- ZrSn<sub>2</sub>S<sub>6</sub> (P-31m): rVV10 VRH shear modulus G 17.43 GPa, Young's modulus E in the Hill approximation 44.75 GPa, C<sub>11</sub> 102.4 GPa, C<sub>12</sub> 35.23 GPa, C<sub>13</sub> 14.38 GPa
- Ti<sub>3</sub>VWC<sub>5</sub> (R3m), neutral C vacancy (site 1 of 5), 40-atom cell, from the pure elements: SevenNet-0 (machine-learned potential) E<sub>form</sub> -0.13 eV
- CaRhSb<sub>2</sub> (P4/nmm): HSE06 (remark: doubtful: it includes the strain energy of another functional's geometry) E<sub>f</sub> -0.79 eV atom⁻¹
- PdZrAs<sub>2</sub>, (100) slab, about 8 Å thick (on the ordered crystal's own axes): PBEsol a 3.863 Å, unit-cell edge length b 9.186 Å, mean NN distance 2.590 Å, thickness between the outermost atoms 6.197 Å
- IrRhZnSi (F-43m), (110) face, 6.3 Å film: HSEsol calculated energy band gap 0.00 eV
- NbTi<sub>2</sub>Sn<sub>2</sub>S<sub>10</sub> (C2/m), two-dimensional crystal, 2 layers: r²SCAN+D3(BJ) (remark: doubtful: the cells may differ in a second way, such as a distortion that only some of them made, so their differences needn't come from the stated change) N(E) within ~0.2 eV of E<sub>F</sub> 0.158 states/eV per atom
- β-LiSn: MGGAC N(E) within ~0.4 eV of E<sub>F</sub> 0.229 states/eV per atom
- VBiO<sub>3</sub> (Pnma), (100) face, 5.6 Å film: PBEsol surface formation energy 0.67 J m-2
- Li<sub>2</sub>BaO<sub>2</sub> (P-3m1): PBEsol bulk elastic modulus 70 GPa
- yttrium disilicide (Fddd): PET-OMAD-S (machine-learned potential) volume per atom 18.7 A^3/atom [expt.: YSi2 (P6/mmm): volume 17.71 Å³/atom (diffraction)]
- barium bismuthate (P-1), Pb substitutional on Bi (site 2 of 2), 1 in 6: WC N(E) within ~0.4 eV of E<sub>F</sub> 0.134 states/eV per atom
- InGaAl5P7 (R3m, No. 160), neutral V_{P} (site 5 of 7), periodic cell with 42 atoms: PBEsol (remark: doubtful: the moment doesn't fit the electron count, so bands are partly filled on this k-mesh) calculated highest occupied to lowest unoccupied eigenvalue gap 0.000 eV
- Lu<sub>2</sub>BiO<sub>2</sub>, (101) slab, about 7 Å thick (on the ordered crystal's own axes), with Y for the outermost Lu: HSE12+SOC (remark: doubtful) E<sub>vac</sub> − E<sub>F</sub> 2.45 eV
- Hf<sub>2</sub>ZrIn<sub>3</sub> (Cmmm), (010) face, 13.1 Å film: r2SCAN mean NN distance 3.088 Å, slab thickness between the outermost nuclei 11.26 Å, closest atom–atom distance 3.059 Å
- BaSrSi (Pnma): MACE-MPA-0 (machine-learned potential) bulk elastic modulus 31 GPa
- TiV<sub>6</sub>Mn<sub>2</sub> (C2/m): HSE06 (remark: doubtful: it includes the strain energy of another functional's geometry) E<sub>f</sub> 0.18 eV atom⁻¹